Simulation summary

We ran rev-vdW-DF2 on monoclinic As2SeS2 (Cm, No. 8) (remark: doubtful) and found that its electron band mass is 0.33 m_0. We ran r²SCAN on hexagonal Sn2CuAu (P-6m2, No. 187) (remark: without LO-TO splitting) and found that its highest Γ-point phonon frequency is 224 cm^-1. When Hf3ZrS5Se3 (Pm) is calculated with rev-vdW-DF2, the computed smallest valence-to-conduction band gap at the same k-point is 0.859 eV. When tetragonal TlCu2Te2 (I4/mmm, No. 139) is calculated with GGA-PBEsol, the V/N is 23 Å³ per atom. We ran GGA-PBEsol on monoclinic Nb3CN2 (C2/m, No. 12) and found that its a-axis length is 10.35 Å, its b-axis lattice constant is 3.109 Å, its c lattice constant is 8.823 Å, its volumetric mass density is 8.238 g/cm³, its average nearest-neighbour interatomic distance is 2.177 Å and its interaxial angle β in the conventional cell is 115.1 °. We ran PW91 on rocksalt sodium fluoride (Fm-3m, No. 225) and found that its V/N is 13 Å³ per atom. In experiments on NaF (Fm-3m), the volume is 12.44 Å³/atom (303 K, diffraction). When BaH2 (Pnma) is calculated with HSEsol, the computed band gap is 3.5 eV. When a neutral missing I atom in CdI2-type iron(II) iodide (24-atom cell) is calculated with optB88-vdW, the mean density of states in a window of roughly ±0.4 eV centred on EF is 0.733 states/eV per atom, the DOS spin polarization near EF is -34.21 %, the total spin magnetic moment of the cell is 0.829 μ_B and the highest spin moment of any atom is 3.459 μ_B. When a neutral missing Sc atom (site 1 of 3) in monoclinic Sc2YN3 (C2/m, No. 12) (24-atom cell, from the pure elements) is calculated with SevenNet-l3i5 (machine-learned potential), the defect formation enthalpy ΔHf is 9.1 eV. When the (010) surface of MgZnO2 (C2/m) (7.6 Å film) is calculated with HSE06@PBE, the ionization potential (IP) is 6.2 eV. When a (110) slab of cadmium telluride (CdTe) (6.8 Å film) is calculated with HSE, the ionization potential (IP) is 5.7 eV. In experiments on it, the ionisation energy is 5.78 eV ((110) face, photothreshold). We ran optB88-vdW on hexagonal ZrHfN2(11-20) surface (P-6m2, No. 187) (9.4 Å film) (remark: doubtful: it includes the strain energy of another functional's geometry) and found that its E_surf is 2.8 J m⁻². We ran HSE on a 2D form of tetradymite-type Sb2SeTe2 (1 layer) and found that its computed smallest valence-to-conduction band gap at the same k-point is 1.252 eV. In experiments on bulk Sb2SeTe2 (R-3m), the band gap is 0.34 eV (296 K, optical transmission). When 2H-SiGe(10-10) surface (6.8 Å film, hydrogen-capped) is calculated with HSE06@PBE, the computed band gap is 1.7 eV. As measured, Si0.5Ge0.5 (alloy, amorphous) has an optical gap of 1.43 eV (film, hydrogenated a-Si,Ge:H, about 50 at.% Ge, magnetron sputtered, Tauc plot). We ran GGA-PBE on Zr2GeSiO8 (Pm) and found that its formation energy from the elements is -2.6 eV atom⁻¹. When N-site S (next to 6 Zr) in trigonal VTiZrN3 (P-3m1, No. 164) (5.56% S) is calculated with GGA-PBE, the mean density of states in a window of roughly ±0.4 eV centred on EF is 0.550 states/eV per atom. We ran PBE+D3(BJ) on a neutral Hf antisite on the vanadium site in monoclinic VHfS4 (C2/m, No. 12) (36-atom cell) and found that its average displacement of first-nearest-neighbor atoms away from the defect site is 0.116 Å and its largest displacement magnitude among host-lattice atoms is 0.129 Å. We ran r2SCAN+D3(BJ) on InAlP2 (P-4m2) (remark: doubtful: it includes the strain energy of another functional's geometry) and found that its formation energy from the elements is -0.5 eV atom⁻¹. When the (0001) surface of Ag (R-3m) (21.8 Å film) is calculated with rev-vdW-DF2, the mean density of states in a window of roughly ±0.2 eV centred on EF is 0.299 states/eV per atom. When a (010)-oriented slab of Pt2LaGeSi (about 11 Å thick ({100} on the underlying tetragonal axes)) is calculated with GGA-PBEsol, the mean density of states in a window of roughly ±0.2 eV centred on EF is 0.454 states/eV per atom. We ran r²SCAN on HgZnS2 (P63mc) and found that its computed band gap is 0.8 eV. We ran GGA-PBEsol on Cu-site Li (site 1 of 3) in monoclinic Cu2TiZr (Cm, No. 8) (1 in 12) and found that its mean density of states in a window of roughly ±0.4 eV centred on EF is 1.077 states/eV per atom. When orthorhombic LaKC2O6(100) surface (Pmn2_1, No. 31) (7.7 Å film) is calculated with GGA-PBEsol, the computed smallest valence-to-conduction band gap at the same k-point is 3.427 eV. We ran GGA-PBEsol on Nb-site Zr in cubic niobium iron antimonide (NbFeSb) (F-43m, No. 216) (25% Zr) (remark: doubtful) and found that its total spin magnetic moment of the cell is 0.209 μ_B and its highest spin moment of any atom is 0.063 μ_B.